Computed values

## HfO2 (space group P42/nmc, no. 137)
r²SCAN results
volume: 10.9 Å³ per atom
measured: HfO2 (P21/c): volume = 11.53 Å³/atom (diffraction)

## VMoFe2As4 (space group Pm, no. 6)
PET-OMat-S (machine-learned potential) results
volume: 15.1 Å³ per atom

## CaPb3 (space group Pm-3m)
LDA results
volume: 27.5 Å³ per atom
measured: volume = 29.25 Å³/atom (diffraction)

## C4Cl3CoO4Si (space group R3, no. 146), at 1.5 GPa
HSE06+D3 results
volume: 17.6 Å³ per atom

## VZnCd2Pb3 (space group C2/m, no. 12)
SevenNet-l3i5 (machine-learned potential) results
remark: not the ground state
volume: 26.4 Å³ per atom

## Pb2CdBi2 (space group I4/mmm, no. 139)
PBEsol results
volume: 34.7 Å³ per atom

## ordered Cd0.5Hg0.25Zn0.25S (space group Pm, no. 6)
PBEsol results
volume: 23.5 Å³ per atom

## Ag3Cu5 (space group P2/m), +3% biaxial strain in the (001) plane
EAM (force field) results
volume: 14.3 Å³ per atom

## Mg2CoO3 (space group Immm, no. 71)
rigid-ion Morse (force field) results
remark: not the ground state
volume: 9.5 Å³ per atom

## IrCu5 (space group R32, no. 155), -2.25% biaxial strain in the (10-10) plane
PET-MAD-S 1.6 (machine-learned potential) results
volume: 11.8 Å³ per atom

## BiTeF (space group P63mc)
HSE06+D3(BJ) results
volume: 25.6 Å³ per atom

## δ3-MoN
r²SCAN results
volume: 10.1 Å³ per atom
measured: volume = 10.01 Å³/atom (diffraction)

## GeS (space group P4/nmm, no. 129)
rev-vdW-DF2 results
volume: 20.3 Å³ per atom
measured: GeS (Pnma): volume = 20.48 Å³/atom (diffraction)

## WMoIrCu (space group Pmm2), at 5 GPa
PET-OMat-S (machine-learned potential) results
volume: 14.3 Å³ per atom

## BaO (space group P63mc, no. 186)
SG4 results
volume: 23.7 Å³ per atom

## SrRuFeO6 (space group P-31c, no. 163), -1.5% biaxial strain in the (0001) plane
r²SCAN results
volume: 12.9 Å³ per atom

## AuAl8 (space group I4/mmm, no. 139), -0.75% biaxial strain in the (100) plane
r²SCAN results
volume: 15.8 Å³ per atom

## Ti2Co5NiAl4 (space group I4/mmm, no. 139)
r²SCAN results
volume: 11.9 Å³ per atom

## ordered Sr0.5Ca0.5IrO3 (space group C2/m, no. 12)
r²SCAN results
volume: 11.8 Å³ per atom

## SrMnZnP (space group P4/nmm, no. 129)
HISS results
remark: doubtful
volume: 24.1 Å³ per atom

## Ta2GaC MAX phase (space group P63/mmc), -2% biaxial strain in the (0001) plane
GAM results
volume: 13.7 Å³ per atom

## WSe2 (space group P21/m, no. 11)
rev-vdW-DF2 results
volume: 21.7 Å³ per atom
measured: WSe2 (P63/mmc): volume = 20.26 Å³/atom (diffraction)

## CuSi (space group F-43m, no. 216)
OFR2 results
volume: 18.1 Å³ per atom

## PrCuO3 (space group R-3c, no. 167)
PBEsol results
volume: 11.1 Å³ per atom

## TaPt4S6Se4 (space group P3m1)
rev-vdW-DF2 results
volume: 19.8 Å³ per atom

## Pt2Ga (space group P63/mmc)
r2SCAN+SOC results
volume: 15.0 Å³ per atom
measured: Pt2Ga (Pmma): volume = 14.67 Å³/atom (diffraction)

## RhNiCu3Al5 (space group P4mm, no. 99), +1% biaxial strain in the (100) plane
PBEsol results
volume: 12.8 Å³ per atom

## ScO2 (space group P42/mnm, no. 136)
HISS results
volume: 12.6 Å³ per atom

## spinel Sc2CdS4
SevenNet-0 (machine-learned potential) results
volume: 22.7 Å³ per atom

## HfFe4Al8 (space group I4/mmm)
LDA results
volume: 13.2 Å³ per atom

## RuCuP (space group F-43m)
PET-OMat-S (machine-learned potential) results
volume: 13.7 Å³ per atom

## Co2HfGe2 (space group I4/mmm)
MS0 results
volume: 13.8 Å³ per atom